Simulation summary

We ran r2SCAN+rVV10 on cubic Rb2LiGdCl6 in Fm-3m, no. 225 and found that its atomic volume is 27.3 Å3/atom. When tetragonal ScPdSn2 in P4/mmm, no. 123 is calculated with r2SCAN, the interband contribution to ε_2 at 3 eV is 14 and the interband contribution to ε_2 at 5 eV is 8.7. We ran r2SCAN on orthorhombic Pd3Pt2Sb in Cmmm, no. 65 and found that its elastic constant C44 is 72.9 GPa, its elastic constant C55 is 43.7 GPa and its elastic constant C66 is 77.9 GPa. When tetragonal Ba2Pt4AuSn3 in P-4m2, no. 115 is calculated with r2SCAN, the N(E_F) including spin-orbit coupling is 0.50 per eV per atom. When rhombohedral YSc2MgCu4 in R-3m, no. 166 is calculated with r2SCAN, the elastic constant C11 is 146 GPa, the elastic constant C12 is 53.2 GPa, the elastic constant C13 is 58.5 GPa, the elastic constant C33 is 85.9 GPa, the elastic constant C44 is 35.3 GPa and the elastic constant C14 is -5.6 GPa. When monoclinic Np(HPO3)2 in C2/m, no. 12 is calculated with r2SCAN+rVV10, the ΔE_f is -2.25 eV per atom. We ran r2SCAN+rVV10 on trigonal TmAgTe2 in P-3m1, no. 164 and found that its Ag–Te nearest-neighbor distance is 3.01 Å and its Tm–Te nearest-neighbor distance is 3.04 Å. We ran r2SCAN on YRu2GeP in I4mm and found that its ΔE_f is -0.97 eV per atom. When tetragonal Ca2Co4Ge3P in P4mm, no. 99 is calculated with r2SCAN, the free-carrier plasma frequency is 3.77 eV, the √⟨v_F²⟩ is 4.59 ×10⁵ m/s, the ρ_0 × λ is 16.4 ×10⁻¹⁶ Ω m², the minimum plasma frequency is 3.66 eV, the largest intraband plasma frequency is 3.97 eV and the ρ_0λ along the best axis is 16.1 ×10⁻¹⁶ Ω m². We ran r2SCAN shifted to the HSE06 gap on monazite-type calcium selenate and found that its refractive index n_b at 589 nm is 1.74, its n(589 nm) at 26° from c is 1.75 and its principal refractive index at 589 nm (11° from a) is 1.81. When orthorhombic WMo2Fe in Cmmm, no. 65 is calculated with r2SCAN (remark: metallic, and in good metals electrons carry most of the heat), the bulk modulus divided by modulus of rigidity is 2.09, the longitudinal speed of sound is 5.78 km s⁻¹, the shear wave velocity is 3.12 km s⁻¹, the average speed of sound is 3.48 km s⁻¹, the Debye temperature (Θ_D) is 422 K and the κ_min is 1.1 W m⁻¹ K⁻¹. When monoclinic SrPb2GeTe4 in P2/m, no. 10 is calculated with r2SCAN+SOC, the valence-band spin splitting is 0.00 meV, the valence-band spin-splitting strength α_v is 0.00 eV Å, the split-off gap in the conduction band is 0.91 eV, the energy separation of the spin-split conduction bands is 0.00 meV and the conduction band spin splitting parameter α_c is 0.00 eV Å. We ran r2SCAN on Sr2Ca6Ni in Fm-3m and found that its CIELAB lightness L* is 86, its CIELAB red-green coordinate a* is -3, its CIELAB b* is 7 and its colour coordinate C* (CIELAB) is 8. We ran r2SCAN on monoclinic LaYRu2Sn2 in Cm, no. 8 and found that its ΔE_f is -0.55 eV per atom. When monoclinic CuNiSe4 in C2/m, no. 12 is calculated with r2SCAN, the width of the hyperbolic frequency range is 0.00 eV and the interband ε_2 averaged over 800–2500 nm is 53. We ran r2SCAN on rhombohedral La6RuRhPt2 in R3, no. 146 and found that its N(E_F) including spin-orbit coupling is 0.68 per eV per atom and its E_coh (SOC) is 5.20 eV per atom. We ran r2SCAN+rVV10 on triclinic RbAg2TeBr8 in P-1, no. 2 and found that its splitting between the top valence band and the next same-spin band is 0.01 eV. We ran r2SCAN on tetragonal YPdCuSi2 in I-4m2, no. 119 and found that its elastic constant C11 is 215 GPa, its elastic constant C12 is 68.5 GPa, its elastic constant C13 is 106 GPa, its elastic constant C33 is 224 GPa, its elastic constant C44 is 80.0 GPa and its elastic constant C66 is 60.2 GPa. When Ba5Ga6O14 in Cmc21 is calculated with r2SCAN, the average electron effective mass is 0.39 m_e. We ran r2SCAN+rVV10 on orthorhombic RbCeMnS3 in Cmcm, no. 63 and found that its net magnetization is 0.00 μ_B/atom. We ran r2SCAN+U+rVV10 on orthorhombic chromium(III) oxychloride in Pmmn, no. 59 and found that its elastic constant C11 is 193 GPa, its elastic constant C12 is 34.7 GPa, its elastic constant C13 is 16.3 GPa, its elastic constant C22 is 263 GPa, its elastic constant C23 is 12.4 GPa and its elastic constant C33 is 34.4 GPa. When monoclinic CdInICl2 in P2_1/m, no. 11 is calculated with r2SCAN+rVV10 shifted to the HSE06 gap, the refractive index n_b at 589 nm is 2.29, the n(589 nm) at 16° from c is 2.34 and the principal refractive index at 589 nm (21° from a) is 2.39. We ran r2SCAN on tetragonal La2IrCu3Ga4 in P-4m2, no. 115 and found that its Cu–Ga nearest-neighbor distance is 2.48 Å, its Ir–Ga nearest-neighbor distance is 2.49 Å and its La–Cu nearest-neighbor distance is 3.26 Å. We ran r2SCAN on monoclinic K3Cr4O12(PO4) in Cc, no. 9 and found that its electron effective mass along b is 16 m_e, its effective mass m_n* for electrons 5° away from the a axis is 18 m_e and its m_e* at 5° from the ab-plane normal is 41 m_e. When rhombohedral Ba2SrZn2Ge2 in R-3m, no. 166 is calculated with r2SCAN+rVV10 (remark: metallic, and in good metals electrons carry most of the heat), the bulk modulus divided by modulus of rigidity is 2.46, the longitudinal speed of sound is 3.14 km s⁻¹, the shear wave velocity is 1.61 km s⁻¹, the average speed of sound is 1.81 km s⁻¹, the Debye temperature (Θ_D) is 170 K and the κ_min is 0.35 W m⁻¹ K⁻¹. When rhombohedral Y8P3NSe3 in R-3m, no. 166 is calculated with r2SCAN, the spectral position of the reflectivity minimum is 560 nm and the dip reflectance is 19 %. When triclinic C10H9NO5S in P-1, no. 2 is calculated with r2SCAN+rVV10 shifted to the HSE06 gap, the long-wavelength refractive index is 1.72, the high-frequency dielectric constant is 2.95, the n(589 nm) is 1.75, the optical anisotropy Δn in the long-wavelength limit is 0.242, the Δn at 589 nm is 0.276 and the ν_d is 27. We ran r2SCAN on tetragonal CaCu2GeSe4 in I-42m, no. 121 and found that its energy separation ΔE to the next valence band is 0.15 eV. We ran r2SCAN+rVV10 on monoclinic C5H7Br2ClN2O in P2_1/c, no. 14 and found that its atomic volume is 12.5 Å3/atom. As measured, it has a volume of 13.19 Å³/atom (293 K, diffraction). We ran r2SCAN on tetragonal BaZn2Ga2 in P4/nmm, no. 129 and found that its ΔE_f is -0.37 eV per atom. We ran r2SCAN+rVV10 on monoclinic Li3Pb2PaSe6 in C2/m, no. 12 and found that its electron effective mass m_n* (density of states) is 22 m_e, its N_C (300 K) is 2.6e+21 cm⁻³, its energy separation to the next conduction band is 0.12 eV, its hole effective mass m_h* is 0.48 m_e, its valence band DOS mass is 0.61 m_e and its N_v at room temperature is 1.2e+19 cm⁻³. We ran r2SCAN on monoclinic Rb2CeUN4 in P2/m, no. 10 and found that its U–N nearest-neighbor distance is 2.11 Å, its Ce–N nearest-neighbor distance is 2.36 Å and its Rb–N nearest-neighbor distance is 3.01 Å.